Computed values

[r2SCAN+D3(BJ)] BaHfSb2O8 (#12): mean electronic relative permittivity = 3.324, long-wavelength refractive index (mean over directions) = 1.823
[GGA-PBEsol] Li2CaMgBr4Cl2 (#1): mean electronic relative permittivity = 3.337, long-wavelength refractive index (mean over directions) = 1.827
[LDA] ordered In0.5Ga0.5AsO4 (#5): mean electronic relative permittivity = 3.058, long-wavelength refractive index (mean over directions) = 1.749
[GGA-PBEsol] KLi5F6 (#12): mean electronic relative permittivity = 2.090, long-wavelength refractive index (mean over directions) = 1.446
[GGA-PBEsol] ordered SrAs0.25P2.75 (#1) (remark: doubtful): mean electronic relative permittivity = 11.49, long-wavelength refractive index (mean over directions) = 3.390
[r2SCAN+D3(BJ)] ordered CdS0.75Se0.25 (#8): mean electronic relative permittivity = 5.646, long-wavelength refractive index (mean over directions) = 2.376; vs measured: CdS0.75Se0.25 (alloy, P63mc): refractive index = 2.32 (film, transmission)
[r²SCAN] BaSiCl5F (#107): mean electronic relative permittivity = 2.384, long-wavelength refractive index (mean over directions) = 1.544, birefringence (extraordinary less ordinary index) = -0.072
[r²SCAN] cubic MgZrF6: mean electronic relative permittivity = 1.956, long-wavelength refractive index (mean over directions) = 1.399, birefringence (extraordinary less ordinary index) = 0.000
[r²SCAN] Ca2In4S7O (#160): mean electronic relative permittivity = 5.413, long-wavelength refractive index (mean over directions) = 2.327
[GGA-PBEsol] ordered MgSe0.4S0.2Te0.4 (#8): mean electronic relative permittivity = 5.125, long-wavelength refractive index (mean over directions) = 2.264
[GGA-PBEsol] PbSn2ZnS4 (Cm), +1.5% biaxial strain in the (100) plane (remark: doubtful): mean electronic relative permittivity = 12.20, long-wavelength refractive index (mean over directions) = 3.493
[r²SCAN] ordered PbS0.25Te0.75 (#12) (remark: doubtful): mean electronic relative permittivity = 20.33, long-wavelength refractive index (mean over directions) = 4.509
[r2SCAN+D4] ordered Mg0.25Cd0.75S0.75Se0.25 (#8): mean electronic relative permittivity = 5.173, long-wavelength refractive index (mean over directions) = 2.274
[BLYP] B2AsP (#115), 1/1 SL: mean electronic relative permittivity = 9.263, long-wavelength refractive index (mean over directions) = 3.044
[GGA-PBEsol] Cd4Zn2SSe5 (#156) (remark: doubtful): mean electronic relative permittivity = 7.475, mean lattice thermal conductivity at 300 K = 4.276 W/(m K), lattice thermal conductivity across the c axis at 300 K = 4.722 W/(m K), lattice thermal conductivity along the c axis at 300 K = 3.385 W/(m K), mean lattice thermal conductivity at 300 K with a single isotope of each element = 4.378 W/(m K), long-wavelength refractive index (mean over directions) = 2.734
[r2SCAN+D3(BJ)] ordered Cs0.5Rb0.5NaS (#99): mean electronic relative permittivity = 3.464, long-wavelength refractive index (mean over directions) = 1.861, birefringence (extraordinary less ordinary index) = 0.006
[AK13] PbMg3Se2Te2 (Amm2): mean electronic relative permittivity = 5.199, long-wavelength refractive index (mean over directions) = 2.280
[r2SCAN+D3(BJ)] ordered LiTa0.5Nb2.5O8 (#1): mean electronic relative permittivity = 5.138, long-wavelength refractive index (mean over directions) = 2.267
[GGA-PBEsol] BaAu2HfSe3S (#1), in the BaAg2HfSe3S lattice (remark: doubtful): mean electronic relative permittivity = 9.179, long-wavelength refractive index (mean over directions) = 3.030
[GGA-PBEsol] AgAsO2 (P21/m): mean electronic relative permittivity = 6.856, long-wavelength refractive index (mean over directions) = 2.619
[LDA] ordered In0.5Al2.5N2As (#146), +2.4% equibiaxial strain in (0001): mean electronic relative permittivity = 7.324, long-wavelength refractive index (mean over directions) = 2.706
[AK13] ordered Mg0.5Zn0.5Se0.5Te0.5 (#9): mean electronic relative permittivity = 5.024, long-wavelength refractive index (mean over directions) = 2.241
[r²SCAN] ordered CdAl0.75Ga0.25AsO (#1) (remark: doubtful): mean electronic relative permittivity = 7.941, long-wavelength refractive index (mean over directions) = 2.818
[r2SCAN+D3(BJ)] Cs2HfCl2I4 (#12): mean electronic relative permittivity = 3.606, long-wavelength refractive index (mean over directions) = 1.899